First-principles data

Iron replacing niobium in Nb3S4 in P6_3/m (Fe doping level: 8.33%) was studied in DFT-r2SCAN, where its a-axis length equals 9.631 angstrom, its c-axis lattice parameter equals 3.398 angstrom, its average bond length at the dopant site (8 nearest neighbors) equals 2.601 angstrom and its relative variation of the volume per atom equals 0.066 %. Within SevenNet-l3i5 (machine-learned potential), ZrCoCu2 in Fmmm is found to have an elastic stiffness constant C44 of 57.48 GPa, a ν_H of 0.409, an isotropic aggregate V_P of 4.753 km s⁻¹, a S-wave velocity of the polycrystalline material of 1.862 km s⁻¹ and a θ_D from the mean sound velocity of 261.9 K. Within DFT-PBEsol, the (001) facet of Ti2Rh in Cmcm (film 6.5 angstroms in thickness) is found to have a work function of 4.40 eV. YPt2Ga in P63/mmc was studied in SevenNet-l3i5 (machine-learned potential) (remark: without LO-TO splitting), where its top zone-centre optical mode equals 162 cm⁻¹. Cadmium replacing indium in InGaSSe in P2/m (substitution level 1/8) was studied in DFT-PBEsol, where its a-axis length equals 4.487 angstrom, its length of lattice vector b equals 3.843 angstrom, its c-axis lattice parameter equals 10.46 angstrom, its average bond length at the dopant site (4 nearest neighbors) equals 2.667 angstrom and its relative variation of the volume per atom equals -3.763 %. Co6AgCu7 in Amm2 was studied in PET-OMat-S (machine-learned potential), where its polycrystalline shear modulus in the Voigt-Reuss-Hill approximation equals 47.46 GPa, its VRH Young's modulus equals 129.1 GPa and its ν_H equals 0.360. scheelite-type YVO4 in I4_1/a was studied in DFT-r2SCAN, where its a-axis length equals 5.034 angstrom, its c-axis lattice parameter equals 11.20 angstrom, its density equals 4.770 g cm⁻³, its average nearest-neighbor distance equals 1.832 angstrom and its mean V–neighbor distance (4 nearest neighbors) equals 1.727 angstrom. As measured, it has a = 5.04, c = 11.24 Å (powder, X-ray diffraction). As measured, YVO4 (zircon, I41/amd) has a density of 4.25 g/cm³ (calculated from X-ray cell). Within vdW-DF2, a neutral gallium vacancy defect (next to 5 Ga, 2 La and 5 Zn) in LaZn5Ga7 in C2 (26-atom simulation cell) is found to have a density of states within about 0.4 eV of the Fermi energy of 0.366 states/eV per atom. Within MS-B86bl, V6Mo2Mn in C2/m is found to have a density of states within about 0.2 eV of the Fermi energy of 0.999 states/eV per atom. A neutral gallium vacancy defect (next to 3 P and 1 Sb) in In2Ga3PSb4 in Cm (vs. pure elements, 30 atoms/cell) was studied in DFT-r2SCAN (remark: doubtful), where its E_form equals 2.57 eV. The (101) facet of TaAs2 in I4/mmm (film 9.5 angstroms in thickness) was studied in optB88-vdW, where its work function equals 5.01 eV. Within DFT-r2SCAN, HfZr3Ru4Co16 in P-43m is found to have a formation energy from the elements of -0.19 eV atom⁻¹. Within SevenNet-l3i5 (machine-learned potential), RuCo6 in R-3 is found to have an elastic stiffness constant C44 of 70.15 GPa, a ν_H of 0.320, an isotropic aggregate V_P of 5.765 km s⁻¹, a S-wave velocity of the polycrystalline material of 2.964 km s⁻¹ and a θ_D from the mean sound velocity of 441.9 K. TiBrCl in Cm was studied in rev-vdW-DF2 (remark: doubtful: it relaxed to a cell whose proportions differ from the given one's by over 8%), where its m_h* (harmonic average over directions) equals 1.071 m_e and its enthalpy of mixing ΔH_mix from the R3m end members TiCl2 and TiBr2 equals 6.847 meV atom⁻¹. Within DFT-r2SCAN, Zr4Au4AlGa3 in P-43m is found to have a formation energy from the elements of -0.66 eV atom⁻¹. The (110) facet of MgTaRu2 in Fm-3m (film 8.8 angstroms in thickness) was studied in WC, where its work function equals 4.53 eV. Within DFT-PBEsol, the (101) facet of Ti3Bi in I4/mcm (film 11.8 angstroms in thickness) is found to have a density of states within about 0.2 eV of the Fermi energy of 1.239 states/eV per atom. Within DFT-HSE06, the (110) facet of Ir2PdGa3 in P4/mmm (film 6.2 angstroms in thickness) is found to have a theoretical bandgap energy of 0.00 eV. Within TASK, a neutral In vacancy (site 1 of 2) in In2GaAl4P7 in Cm (28-atom cell) (remark: doubtful: the moment doesn't fit the electron count, so bands are partly filled on this k-mesh) is found to have a theoretical widest band gap in the vicinity of the Fermi level of 1.871 eV and a theoretical energy separation between the highest filled and lowest empty states of 0.000 eV. Cd6S5Se in C222 was studied in DFT-r2SCAN, where its cell volume per atom equals 25.9 Å³/atom. The (010) facet of CoPTe in Pca2_1 (film 17.4 angstroms in thickness) was studied in WC, where its electron affinity (EA) equals 4.57 eV. NO3Br in P2_12_12_1 was studied in HSE06+D3 (remark: doubtful: two programs disagree under rVV10), where its length of lattice vector b equals 6.688 angstrom. When NO3Br (P212121) is measured, a = 4.032, b = 6.849, c = 12.014 Å (single crystal, 190 K, single-crystal X-ray diffraction, on the paper's own axes). A neutral C interstitial in Mg3ZrPt2 in Pmc21 (24-atom cell, from the pure elements) was studied in DFT-r2SCAN, where its E_form equals 0.83 eV. The (11-20) surface of KIBr2 in R-3m (7.9 Å film) was studied in DFT-PBEsol, where its surface energy equals 0.08 J/m^2. The (11-20) surface of Li2BaCaP2 in P-3m1 (11.0 Å film) was studied in DFT-r2SCAN, where its ionisation energy equals 3.45 eV. A 2D sheet of Mn2Ga2Se5 in P-3m1 (1-layer) was studied in DFT-HSE06 (remark: not the ground state; doubtful), where its theoretical bandgap energy equals 0.62 eV. Within DFT-HSE06, the (001) facet of CuI2Br in P2_1/m (film 10.3 angstroms in thickness) is found to have an ionisation energy of 6.16 eV. The (010) facet of GaAlBAs3 in Cm (film 9.4 angstroms in thickness) was studied in r²SCAN+rVV10, where its surface energy equals 0.89 J/m^2. Tellurium replacing copper in LTO La2CuO4 (substitution level 1/4) was studied in DFT-HSE06, where its density of states within about 0.4 eV of the Fermi energy equals 0.087 states/eV per atom. Within DFT-PBEsol, Ca2GeS4 in Fddd is found to have a m_h* (harmonic average over directions) of 0.842 m_e. I substituting for Se in a sheet of Sn2S3Se (1 in 6) was studied in r²SCAN+D3(BJ)-ATM (remark: doubtful), where its energy of substitution equals 0.20 eV. A neutral U vacancy in UWB4 in Cmmm (24-atom cell) was studied in DFT-r2SCAN (remark: doubtful), where its cell spin magnetic moment equals 4.469 μB.